Simulation summary

Li<sub>2</sub>ZnTiH<sub>8</sub> (P-1, no. 2)
functional: DFT (PBEsol)
cell parameter a: 5.303 Å
lattice parameter b: 5.723 Å
unit-cell edge length c: 7.239 Å
mass density: 2.287 g/cc
nearest-neighbor distance averaged over all atoms: 1.751 Å
distance from lithium to the closest atom in its first coordination shell: 1.740 Å

Cs<sub>4</sub>MgCo<sub>3</sub>F<sub>12</sub> (Im-3m, no. 229)
functional: PBE+U
cell parameter a: 8.541 Å

Ti2Ni (Fd-3m), at 1.5 GPa
functional: DFT (PBEsol)
remark: doubtful: the cell may not be fully relaxed
cell parameter a: 11.11 Å
mass density: 5.989 g/cc
nearest-neighbor distance averaged over all atoms: 2.497 Å
distance from nickel to the closest atom in its first coordination shell: 2.438 Å
distance from Ni to its farthest first-shell neighbor: 2.853 Å
relative change in volume ΔV/V<sub>0</sub>: -0.974 %
experimental value: Ti2Ni (E9_3, Fd-3m) at ambient pressure: a = 11.29 Å

α-NaOH (Cmcm, no. 63)
functional: r2SCAN meta-GGA
cell parameter a: 3.371 Å
lattice parameter b: 10.86 Å
unit-cell edge length c: 3.365 Å
mass density: 2.157 g/cc
nearest-neighbor distance averaged over all atoms: 1.402 Å
distance from Na to its farthest first-shell neighbor: 2.762 Å
experimental value: a = 3.404 Å (alpha, orthorhombic, 300 K, Cmcm setting, synchrotron powder X-ray diffraction, on the paper's own axes), density 2.03 g/cm³